SevenNet-l3i5 (machine-learned potential) run on intermetallic CaLa₂CoBi (Imma) finished: volume per atom = 31.3 Å³ per atom
LDA run on TiWS₂Se₂ (P3̄m1) finished: volume per atom = 18.7 Å³ per atom
rVV10 run on PSb₂Te₄ (R3̄m) finished: volume per atom = 31.2 Å³ per atom
SevenNet-l3i5+D3(BJ) (machine-learned potential) run on Hg3SiS2F6 (P-3m1) finished: volume per atom = 17.7 Å³ per atom
MEAM (force field) run on intermetallic MnNi₃ (I4/mmm) finished: volume per atom = 11.3 Å³ per atom; vs measured: MnNi3 (Pm-3m): volume = 11.60 Å³/atom (diffraction)
SevenNet-0+D3(BJ) (machine-learned potential) run on CS₁₄ (R3̄m) finished: volume per atom = 25.3 Å³ per atom; vs measured: volume = 25.30 Å³/atom (diffraction)
r2SCAN run on CrO3 (Pm-3m) (remark: not the ground state; doubtful) finished: volume per atom = 8.6 Å³ per atom; vs measured: CrO3 (Ama2): volume = 14.71 Å³/atom (diffraction)
PBEsol run on ordered Hf₀.₇₅Ti₀.₂₅O₂ (Pmmm) finished: volume per atom = 10.3 Å³ per atom